crystal	symmetry	case	method	remark	result	observed
low-temperature germanium disulphide	Fdd2	Cl-for-S substitution, at (0.09, 0.27, 0.41) on the 16b Wyckoff position	r2SCAN+rVV10 with HSE06 band edges	-	zero-phonon energy for hole capture at a centre of charge 0 1.86 eV; d$_{FC}$ (hole capture, initial charge state 0) 0.99 eV; mean phonon energy ħω for hole capture at q = 0 20 meV; lower bound on the Huang–Rhys factor S for hole capture in charge state 0 50.3; classical hole capture barrier (q = 0) 0.19 eV; PL peak position for radiative hole capture by the 0 charge state 0.87 eV	-
lanthanum iron rhodium germanide (LaFeRhGe$_2$)	I$\bar{4}$m2	(001) surface plane, outermost layer a half layer of La, subsurface Ge	r²SCAN	-	γ$_{surf}$ 1.28 J m-2	-
CdCu$_2$SiTe$_2$S$_2$(001) surface	C2	outermost layer a half layer of Cd, subsurface Te, from the bulk band edges	HSE06	-	valence band maximum below the vacuum level 5.15 eV	-
barium lanthanum indium telluride (Ba$_2$LaInTe$_5$)	Cmc2$_1$	(100) surface plane, outermost layer a half layer of Ba$_2$LaInTe$_5$, subsurface Ba$_2$LaInTe$_5$, from the bulk band edges	r2SCAN+rVV10	-	valence band maximum below the vacuum level 4.80 eV	-
iridarsenite (iridium diarsenide)	P2$_1$/c	(100) surface plane, outermost layer As, subsurface Ir	r²SCAN	-	γ$_{surf}$ 1.22 J m-2	-
tritantalum pentanitride (Ta$_3$N$_5$)	Cmcm	Ta-site vacancy, 4c (0, 0.2, 0.25)	r2SCAN with HSE06 band edges	-	zero-phonon energy for hole capture at a centre of charge 0 1.39 eV; d$_{FC}$ (hole capture, initial charge state 0) 0.47 eV; mean phonon energy ħω for hole capture at q = 0 121 meV; classical hole capture barrier (q = 0) 0.44 eV; PL peak position for radiative hole capture by the 0 charge state 0.91 eV; FWHM at 300 K of the luminescence from hole capture by a centre of charge 0 0.57 eV	-
chromium tantalum telluride (CrTa$_2$Te$_6$)	P$\bar{1}$	-	r2SCAN+rVV10	-	layer exfoliation energy 21.2 meV/Å^2; layer exfoliation energy (ΔE$_{exf}$) 85 meV/atom; interlayer binding energy for an energetically more favourable stacking 21.9 meV/Å^2; density of states D(E$_F$) of the free-standing layer 0.15 per eV per atom; band overlap energy of an isolated layer 0.16 eV	-
vanadium molybdenum sulfide (V$_2$MoS$_6$)	C2/m	-	r2SCAN+rVV10	-	interlayer distance in the bulk crystal 6.01 Å; d$_{min}$ (interlayer, atom to atom) 3.43 Å	-
La$_5$Li$_5$Si$_4$N$_{12}$(100) surface	P$\bar{4}$b2	outermost layer Si, subsurface LiN, from the bulk band edges	HSE06	-	valence band maximum below the vacuum level 4.82 eV	-
yttrium scandium oxide (YSc$_3$O$_6$)	P2$_1$/m	Y-site vacancy	r2SCAN with HSE06 band edges	further charges may be stable	ZPL energy for electron capture by the -2 charge state 2.95 eV; lattice relaxation energy for electron capture by the -2 charge state 0.83 eV; average phonon energy ⟨ħω⟩ for electron trapping at a defect of charge -2 57 meV; HR factor S, lower limit (e⁻ capture, charge state -2) 14.5; classical barrier for electron capture by multiphonon emission at a center of charge -2 1.37 eV; peak emission energy E$_{em}$ for electron capture at charge -2 (if radiative) 2.13 eV	-
alpha-strontium carbodiimide	Pnma	Na-for-Sr substitution, growth conditions most conducive to defect formation	r2SCAN with HSE06 band edges	further charges may be stable	midgap formation energy 1.19 eV	-
alpha-MgH2	P42/mnm	(100) surface, ending in H over Mg, from the bulk band edges	r²SCAN	-	valence band maximum below the vacuum level 6.95 eV	-
barium neodymium oxide (BaNd$_2$O$_4$)	Pnma	neutral Nd-site vacancy, Wyckoff 4c, x = 0.08, y = 0.25, z = 0.39, neodymium-rich	r²SCAN	-	defect formation energy without geometry optimisation 14.15 eV; ΔM$_{tot}$ (excluding 4f moments) 1 μ_B	-
strontium tin oxide (Sr$_4$SnO$_6$)	R$\bar{3}$c	(10$\bar{1}$1) surface plane, outermost layer Sr, subsurface O, from the bulk band edges	HSE06	-	valence band maximum below the vacuum level 5.41 eV	-
tantalum boride (Ta$_5$B$_6$)	Cmmm	(001) surface plane, outermost layer Ta$_2$B$_4$, subsurface Ta$_3$B$_2$	r²SCAN	-	workfunction 4.58 eV	-
ScPd$_2$Pb intermetallic	Fm$\bar{3}$m	(100) surface plane, outermost layer a half layer of Pd, subsurface ScPb	r²SCAN	-	γ$_{surf}$ 1.27 J m-2	-
YMgTl intermetallic	P$\bar{6}$2m	(10$\bar{1}$0) surface plane, outermost layer Mg, subsurface Tl	r²SCAN	-	workfunction 3.95 eV	-
YbTl	Pm-3m	-	r²SCAN	-	formation energy per atom -0.54 eV per atom	-
rubidium fluoroborate (RbBF$_4$)	Pnma	-	r²SCAN	-	cell volume per atom 15.1 Å³ per atom	volume 15.61 Å³/atom (diffraction)
Cs$_3$As$_5$O$_9$(11$\bar{2}$0) surface	P31m	outermost layer As, subsurface O, from the bulk band edges	r²SCAN	-	electron affinity (EA) 2.26 eV	-
Y$_8$CuAl$_3$ intermetallic	P6$_3$mc	(0001) surface plane, outermost layer a half layer of Y, subsurface Y	r²SCAN	-	workfunction 2.67 eV	-
C$_{22}$H$_{24}$CuN$_4$O$_4$(111) surface	P$\bar{1}$	outermost layer a half layer of H, subsurface a half layer of H and H	r2SCAN+rVV10	-	height of occupied surface states above the valence-band maximum (VBM) 0.15 eV; energy of the lowest unoccupied surface state below the CBM 0.24 eV; isotropic part of the surface stress tensor (positive for tension) 0.1 N/m	-
Pb3ZrTi2O9	Cm	Al on Ti's site, site 2a at 0.31 0 0.82	r2SCAN with HSE06 band edges	-	no. of unpaired electrons for defect charge +1 0.00; no. of unpaired electrons for defect charge 0 1; no. of unpaired electrons for defect charge -1 0.00	-
trinickel nitride (Ni$_3$N)	P6$_3$22	(11$\bar{2}$1) surface plane, outermost layer a half layer of N, subsurface 3 Ni	r²SCAN	-	outward displacement of the outermost N atoms relative to the slab centre -0.21 Å	-
BaMg$_2$Bi$_2$ intermetallic	I4/mmm	(001) surface plane, outermost layer a half layer of Ba, subsurface Bi	r2SCAN+rVV10	-	calculated surface band gap 0.46 eV	-
Pd3Ga7	Im-3m	(100) surface, ending in Pd4Ga4 over PdGa4 and, on the other side, ending in PdGa4 over 2 Ga	r²SCAN	-	average surface energy 1.19 J m-2; directionally averaged mean tensile surface stress f 0.1 N/m	-
mercury beryllium sulfide (HgBeS$_2$)	Pna2$_1$	(010) surface plane, outermost layer S, subsurface HgBe	r²SCAN	-	outward displacement of the outermost S atoms relative to the slab centre 0.08 Å	-
tetragonal triuranium silicide(110) surface	-	outermost layer 4 U, subsurface U	r²SCAN	-	workfunction 3.48 eV	-
HgSbAs	R3m	-	r2SCAN+rVV10	-	bandgap calculated with spin–orbit coupling (SOC) 0.00 eV	-
hexagonal C40 titanium disilicide(10$\bar{1}$0) surface	-	outermost layer a half layer of Ti, subsurface 2 Si	r²SCAN	-	isotropic part of the surface stress tensor (positive for tension) 0.4 N/m	-
wurtzite aluminium nitride	P6$_3$mc	pair made of a Zn-for-Al substitution and a C-for-N substitution	PBE0	-	transition level ε(0/-) measured from the VBM 1.83 eV; transition level ε(-/2-) measured from the VBM 3.32 eV	-
beta-trisilicon tetranitride	-	P-for-Si substitution	HSE06	-	metastable transition level ε(+/0) measured from the VBM 4.73 eV; metastable transition level ε(+/0) measured down from the CBM 1.05 eV; metastable transition level ε(0/-) measured from the VBM 3.31 eV; metastable transition level ε(0/-) measured down from the CBM 2.47 eV; metastable transition level ε(-/2-) measured from the VBM 5.28 eV; metastable transition level ε(-/2-) measured down from the CBM 0.49 eV	-